Calculated properties

DD-r²SCANH+SOC predicts that rhombohedral HfO$_6$PbSc$_2$ in No. 146 (fixed Sc$_2$PbTiO$_6$ cell) has a calculated min. direct gap of 4.728 eV.
r2SCAN meta-GGA predicts that rock-salt GaN in No. 225 (biaxially strained by -2% in the (111) plane) has a calculated min. direct gap of 3.688 eV. When unstrained GaN (P63mc) is measured, the band gap is 3.39 eV (bulk).
HSE06 hybrid DFT predicts that tetragonal AgBr$_2$Cl$_4$Fr$_2$Sc in No. 139 has a calculated min. direct gap of 4.624 eV.
HSE06 hybrid DFT gives cubic Ru$_2$SiZr in No. 225 (at 6 gigapascals) a calculated min. direct gap of 1.024 eV.
DFT-LDA predicts that LiGaSSe in I212121 has a calculated min. direct gap of 2.525 eV.
HSE06 hybrid DFT gives rock-salt AlN ([110], [001] shear strain component = +1.2%) a calculated min. direct gap of 7.244 eV. Experiment gives AlN (F-43m) a smallest direct gap of 5.93 eV (film, spectroscopic ellipsometry).
PBEsol0 gives orthorhombic Al$_3$AsNP in No. 44 (biaxially strained by -3% in the (001) plane) a calculated min. direct gap of 1.378 eV.
HSE06 hybrid DFT gives orthorhombic F$_4$GaLi in No. 65 a calculated min. direct gap of 8.047 eV.
HISS+SOC gives rhombohedral Bi$_4$Rh$_4$SSe$_3$ in No. 146 (under uniaxial strain of -0.8% in the [11$\bar{2}$0] direction) a calculated min. direct gap of 1.211 eV, an energy relative to the unstrained structure of 0.715 meV atom⁻¹ and a σ (uniaxial, tension positive) of -1.404 GPa.
vdW-DF gives thortveitite-type Ge$_2$In$_2$O$_7$ (biaxially strained by +1.5% in the (001) plane) a calculated min. direct gap of 1.150 eV. As measured, unstrained Ge2In2O7 (C2/m) has a band gap of 4.43 eV.
GLLB-SC gives tetragonal In$_2$LiSbTe$_2$ in No. 119 (biaxially strained by -0.75% in the (110) plane) a calculated min. direct gap of 0.943 eV.
HSE06 hybrid DFT predicts that orthorhombic Hg$_2$MgS$_5$Zn$_2$ in No. 44 has a calculated min. direct gap of 1.702 eV.